DFT results

Within DFT (PBEsol), MnFeCo2Pd2Ni2 in Pmmm (1/1 SL) is found to have a magnetic moment of 1.39 μB/atom. MnCoAs2P2 in P2 (2/2 SL) was studied in DFT (PBEsol), where its density equals 6.534 g/cm³, its mean distance to the nearest neighbour equals 2.269 Å, its lattice constant a equals 5.096 Å, its lattice constant b equals 5.606 Å, its lattice constant c equals 5.794 Å and its β of the conventional cell equals 90.01 °. Within PBE+D3, an isolated sheet of tin ditelluride (2L, θ = 180°, Te atop Sn) is found to have a calculated band gap of 0.00 eV. Within DFT (PBEsol), BST50 in P4/mmm (1/1 SL) is found to have an electron effective mass of 0.55 m_e. Within vdW-DF-cx, TiNbC in P3m1 (remark: doubtful: it includes the strain energy of another functional's geometry) is found to have a formation energy of -0.63 eV/atom. ZrTiCl8 in P-1 (2/2 SL) was studied in DFT-LDA, where its volume equals 23.6 Å³/atom. An isolated sheet of cadmium(II) chloride (2L, parallel orientation, Cl eclipsing Cl) was studied in PBE+D3(BJ), where its electron affinity equals 4.17 eV. Within PBE+D3(BJ), ZrSeTe in C2/m is found to have a density of states within about 0.4 eV of the Fermi level of 0.246 states/eV per atom. Within r2SCAN+D3(BJ), an isolated sheet of BiSbSe2Te is found to have an ionization potential of 5.80 eV. Within MEAM (force field), Ni2MnFe in P-6m2 (2 + 2 superlattice) is found to have a volume of 11.6 Å³/atom. TaNbO4F2 in Pmmm (3/3 SL) was studied in DFT (PBE), where its formation energy equals -2.86 eV/atom. A sheet of MoSe2 was studied in DFT (PBE), where its calculated smallest direct gap equals 1.519 eV. HfTiSiGe in Pm was studied in DFT (PBE), where its density of states within about 0.4 eV of the Fermi level equals 0.378 states/eV per atom. Within DFT (PBE), AlAg in P4/mmm (3 + 3 superlattice) is found to have a resistivity times mean free path, ρλ (along c) of 12.99 10⁻¹⁶ Ω m². Within PW91, an isolated sheet of platinum diselenide (bilayer, 0° twist, Se atop Pt) is found to have a calculated band gap of 0.63 eV. Within BLYP, an isolated sheet of indium monosulfide (bilayer, 180° twist, S on top of S) is found to have a calculated band gap of 1.52 eV. Within DFT (PBEsol), InGaPSb in P3m1 is found to have a volume of 26.9 Å³/atom. AlGaAs2 in P3m1 (1/1 SL) was studied in HSE06@PBE, where its calculated band gap equals 1.47 eV. ZrTiNbN3 in P3m1 was studied in PET-OMAD-S (machine-learned potential), where its elastic constant C44 equals 186.8 GPa, its Poisson's ratio (Hill average) equals 0.288, its longitudinal speed of sound in a polycrystal equals 7.804 km/s, its transverse speed of sound in a polycrystal equals 4.262 km/s and its elastic Debye temperature equals 645.8 K. Within r2SCAN meta-GGA, an isolated sheet of molybdenum disulphide is found to have an ionization potential of 6.10 eV. Within HSEsol, anatase titania in I41/amd is found to have a calculated band gap of 3.53 eV. As measured, it has a band gap of 3.2 eV (anatase, bulk value). Sn2STe in R-3m was studied in DFT-LDA, where its volume equals 26.6 Å³/atom. rock-salt HfN in Fm-3m was studied in DFT-LDA, where its density of states within about 0.4 eV of the Fermi level equals 0.290 states/eV per atom. Within SevenNet-l3i5+D3(BJ) (machine-learned potential), MoWS3Se in P3m1 (1/1 SL) is found to have a volume of 18.0 Å³/atom. Pb2Sn2S2TeSe in Pm (1/1 SL) was studied in DFT (PBEsol), where its formation energy equals -0.44 eV/atom. dicalcium nitride in R-3m was studied in optB88-vdW, where its volume equals 23.5 Å³/atom. When it is measured, the volume is 24.02 Å³/atom (298 K, diffraction). Within r2SCAN meta-GGA, Bi2ScAlO6 in R3m (1 + 1 superlattice) is found to have an electron effective mass of 0.40 m_e. CuNi2Ge2 in Pmma was studied in DFT (PBE), where its formation energy equals -0.21 eV/atom. Within DFT (PBE), zinc(II) oxide is found to have an electron effective mass of 0.13 m_e. In the lab, ZnO (P63mc) shows an electron mass of 0.24 m_e (wurtzite). Within DFT (PBEsol), Ca4AsPO in I4mm (1/1 SL) is found to have a volume of 21.7 Å³/atom. An isolated sheet of MoSeTe (2L, θ = 180°, Te atop Se) was studied in PBE+D3(BJ) (remark: doubtful), where its electron affinity equals 4.70 eV. Within MACE-MPA-0 (machine-learned potential), TaNbN2 in Pmm2 (2/2 SL) is found to have a volume of 10.9 Å³/atom.